Computed values

monoclinic CsH2PO4 [P21/m]
functional: DFT-PBE
average volume per atom: 15.4 A^3/atom
experiment: volume = 14.67 Å³/atom (diffraction)

molybdenum tungsten oxide (MoWO5) [I4mm], at a pressure of 8 GPa
functional: DFT-PBE
average volume per atom: 16.9 A^3/atom

SiC3 [P-4m2]
functional: Tersoff (force field)
average volume per atom: 8.8 A^3/atom

indium yttrium oxide (InYO3) [P3m1]
functional: MACE-MPA-0 (machine-learned potential)
average volume per atom: 13.4 A^3/atom
experiment: InYO3 (P63cm): volume = 13.86 Å³/atom (diffraction)

gallium telluride (GaTe) [R3m]
functional: r²SCAN+D4
average volume per atom: 30.6 A^3/atom
experiment: GaTe (C2/m): volume = 29.94 Å³/atom (diffraction)

Pr2MnGe2 [P4/mbm]
functional: DFT-PBE
average volume per atom: 23.9 A^3/atom

Ti10Ge5Si [Amm2], (100)-plane biaxial strain: +2%
functional: PET-OMAD-S (machine-learned potential)
average volume per atom: 16.1 A^3/atom

hafnium zirconium titanium nitride (HfZr2TiN4) [P2/m], (001)-plane biaxial strain: +3.6%
functional: DFT (r2SCAN)
average volume per atom: 11.8 A^3/atom